Calculated properties

tetragonal ordered Mg0.5Zn0.5O (P-4m2), +1% uniaxial strain along [001] | WC | calculated minimum vertical band gap: 1.892 eV; vs measured: Mg0.5Zn0.5O (alloy, P63mc): band gap 4.5 eV (film)
In2PbBr2I2 (C2/m), +2.4% biaxial strain in the (100) plane | r2SCAN | mean atomic volume: 40 Å³ per atom
tetragonal YNi2Ga2C (P4/mmm) | HSE06 | minimum optical phonon frequency ω_min at the Γ point (imaginary modes negative): 103.4 cm-1
Ca3GaO (Pm-3m), +1.6% biaxial strain in the (001) plane, other dimensions held | WC | DOS near E_F (about ±0.2 eV): 0.717 states/eV per atom
orthorhombic CaPtGeSi2 (Fmm2) | HISS | calculated energy gap: 0.0 eV
orthorhombic Cu2POF5 (Imm2) | PBEsol+D3(BJ) (remark: doubtful: it includes the strain energy of another functional's geometry) | ΔE_f: -1.6 eV/atom
trigonal ordered HgSe0.5Te0.5 (P3m1), +1.5% uniaxial strain along [1-100] | r2SCAN | calculated energy gap: 0.0 eV
tetragonal Hf3ScTi4As4 (I4mm) | HSE06 | mean atomic volume: 17 Å³ per atom
orthorhombic AlAsO4 (aluminum arsenate) (Cmcm) | SCAN0 | calculated energy gap: 6.2 eV
cubic Cs2NaHgF6 (Fm-3m), at 4 GPa | optPBE-vdW | minimum optical phonon frequency ω_min at the Γ point (imaginary modes negative): 75.32 cm-1
monoclinic CaPtAs2O8 (C2/m), +2% biaxial strain in the (001) plane | r2SCAN+SOC | mean atomic volume: 13 Å³ per atom
tetragonal MnCoAl (P4/nmm) | PBEsol | bulk modulus K: 206 GPa
pyrite-type PdN2 (Pa-3) | PBEsol+DMFT | highest long-lived on-site d-electron moment in the paramagnetic (PM) phase: 0.000 μB | largest instantaneous d-shell magnetic moment: 0.935 μB
monoclinic ordered K0.4Li0.6I (C2/m) | PBEsol | minimum optical phonon frequency ω_min at the Γ point (imaginary modes negative): 34.94 cm-1 | mean high-frequency relative permittivity: 3.446 | mean long-wavelength refractive index: 1.856
tetragonal NaBaSeF (P4/nmm) | N12 | effective mass of electrons: 0.33 m_e
BaPdSnSi2 (I4mm) | rev-vdW-DF2 | mean atomic volume: 23 Å³ per atom
Ta3Mo (Cmcm) | PBEsol | mean atomic volume: 17 Å³ per atom
trigonal TiVC2 (P3m1), on the lattice of TiSiC2 | r2SCAN | DOS near E_F (about ±0.2 eV): 0.467 states/eV per atom | avg. Fermi velocity v_F: 3.613 10⁵ m/s
BaZnBO3F (P-6), +3% biaxial strain in the (11-20) plane, other dimensions held | PBEsol | minimum optical phonon frequency ω_min at the Γ point (imaginary modes negative): 87.43 cm-1 | mean high-frequency relative permittivity: 3.068 | mean long-wavelength refractive index: 1.752
orthorhombic TiMo2Sn (Ama2) | SevenNet-0 (machine-learned potential) | bulk modulus K: 184 GPa
thortveitite-type indium disilicate, -2.4% uniaxial strain along [010] | PET-OMAD-S (machine-learned potential) | mean atomic volume: 12 Å³ per atom; vs measured: unstrained In2Si2O7 (C2/m): volume 11.89 Å³/atom (300 K, diffraction)
Al2PAs (R3m) | PBEsol | ΔE_f: -0.5 eV/atom
Cu2CdSnTe4 (I-42m), -0.8% uniaxial strain along [001] | r2SCAN (remark: without LO-TO splitting) | highest optical phonon frequency at Γ: 187 cm-1; vs measured: unstrained Cu2CdSnTe4 (I-42m): highest zone-centre phonon 196 cm⁻¹ (powder, Raman)
Nb2Ni (I4/mcm) | HSE12 | bulk modulus K: 214 GPa